Computed values

r2SCAN gives Gd2ScH3S3 (P-6m2, No. 187) a magnetization M of 0.00 μB per atom.
r2SCAN gives Ti2Nb3Ge3 (Cmcm, No. 63) a magnetization M of 0.00 μB per atom.
HSEsol gives SrAg2TiSe4 (I222, No. 23) a magnetization M of 0.00 μB per atom.
r2SCAN predicts that CeFe4Pd11 (C2/m, No. 12) (remark: the magnetic order is undecided) has a magnetization M of 1.01 μB per atom.
r2SCAN gives Pa2O4Se (R-3m, No. 166) a magnetization M of 0.00 μB per atom.
r2SCAN gives KCuMoS4 (P4/n, No. 85) a magnetization M of 0.00 μB per atom.
r2SCAN+U predicts that FeSn2F6 (P1, No. 1) (remark: the magnetic order is undecided) has a magnetization M of 0.00 μB per atom.
r2SCAN+rVV10 gives NaYTe2 (I41/amd, No. 141) a magnetization M of 0.00 μB per atom.
r2SCAN gives LuUF6 (P21/m, No. 11) (remark: the magnetic order is undecided) a magnetization M of 0.38 μB per atom.
r2SCAN+rVV10 gives Cs4SrBi2 (P42/mcm) a magnetization M of 0.00 μB per atom.
r2SCAN predicts that BaTcSbF (P4/nmm, No. 129) (remark: the magnetic order is undecided) has a magnetization M of 0.25 μB per atom.
r2SCAN+U predicts that CrVF4 (C2/m) has a magnetization M of 0.17 μB per atom.
HSE06 gives NaCu3S2 (Cmme, No. 67) a magnetization M of 0.00 μB per atom.
PBE predicts that BeIn2O4 (Fd-3m, No. 227) has a magnetization M of 0.00 μB per atom.
HSE06 gives CuFeF6 (R-3, No. 148) a magnetization M of 0.38 μB per atom.
r2SCAN predicts that Li2YBi (Fm-3m, No. 225) has a magnetization M of 0.00 μB per atom.
r2SCAN+rVV10 gives KNiBr3 (P63/mmc, No. 194) a magnetization M of 0.00 μB per atom.
r2SCAN gives AgIn3Bi (P4/nmm, No. 129) a magnetization M of 0.00 μB per atom.
r2SCAN+rVV10 predicts that NiI2 (Pnnm, No. 58) has a magnetization M of 0.00 μB per atom.
r2SCAN predicts that Zn3H2Cl4 (C2, No. 5) has a magnetization M of 0.00 μB per atom.
r2SCAN+rVV10 predicts that KAsTeO6 (P312, No. 149) has a magnetization M of 0.00 μB per atom.
r2SCAN gives NaFeN2 (I-42d, No. 122) a magnetization M of 0.00 μB per atom.
Measurements on CrCl3 (rhombohedral low-temperature phase, R-3) find a saturation moment per atom of 0.75 μB (in a saturating field, 2 K, magnetization). r2SCAN+U+rVV10 gives monoclinic CrCl3 (remark: the magnetic order is undecided) a magnetization M of 0.75 μB per atom.
PBE0 gives KPO2F2 (Pnma, No. 62) a magnetization M of 0.00 μB per atom.
r2SCAN predicts that Os4Be2Si3 (Cmmm, No. 65) has a magnetization M of 0.00 μB per atom.
r2SCANh predicts that Na2FeO4 (Cmcm) has a magnetization M of 0.00 μB per atom.
r2SCAN predicts that PaF4 (P213, No. 198) has a magnetization M of 0.20 μB per atom.
PBE predicts that YNiAs (P4/nmm) has a magnetization M of 0.00 μB per atom.
r2SCAN+rVV10 gives CrPSe3 (P-1, No. 2) a magnetization M of 0.60 μB per atom.
r2SCAN+D4 predicts that ZrV2S4 (C2/m) has a magnetization M of 0.00 μB per atom.
PBE gives Rb2Li4Ba3H11 (I4/mmm) a magnetization M of 0.00 μB per atom.
r2SCAN predicts that Zn(OH)2 (P212121, No. 19) has a magnetization M of 0.00 μB per atom.